{"formula": "Ag₂CuAl", "sg": "P4mm, #99", "case": "(110)-oriented surface, 8.5 Å film", "xc": "r2SCAN meta-GGA", "surface energy [J/m2]": 1.1}
{"formula": "MgTi₂CrIr₂Al₂", "sg": "P-4m2, #115", "case": "Au_Ir (14-fold site), 1 in 8", "xc": "DFT-LDA", "remark": "doubtful", "total magnetization of the cell [μB]": 0.117}
{"formula": "CaGeSeO₆", "sg": "P312, #149", "case": "(11-20)-oriented surface, 4.9 Å film", "xc": "DFT (PBEsol)", "ionization potential [eV]": 6.6}
{"formula": "CaCo₄Sn₆", "sg": "I-42m, #121", "case": "(001)-oriented surface, 9.3 Å film", "xc": "r2SCAN meta-GGA", "nearest-neighbor distance averaged over all atoms [Å]": 2.576, "geometric slab thickness excluding atomic radii [Å]": 8.835, "minimum nearest-neighbour distance [Å]": 2.456}
{"formula": "TiV₄Cr", "sg": "C2/m, #12", "xc": "DFT (PBEsol)", "elastic Debye temperature θD [K]": 298.9}
{"formula": "Ag2BiSbSe4", "sg": "Imma", "case": "(110) surface, 11.4 Å film", "xc": "PET-MAD-S 1.6 (machine-learned potential)", "surface energy [J/m2]": 0.2}
{"formula": "In₂GaTe₃", "sg": "P-3m1, #164", "case": "V_In⁰, 24-atom cell, from the pure elements", "xc": "PET-MAD-S 1.6 (machine-learned potential)", "defect formation enthalpy ΔHf [eV]": 0.4}
{"formula": "double perovskite Ba₂YOsO₆", "measured": "ordered moment 1.65 μB (cubic ordered double perovskite, for Os, 3.5 K, magnetic neutron powder diffraction)", "xc": "revPBE0", "remark": "not the ground state; doubtful: differences from other cells or methods may come from unequal k-meshes, smearings or other settings", "largest single-site spin moment (m_max) [μB]": 1.698}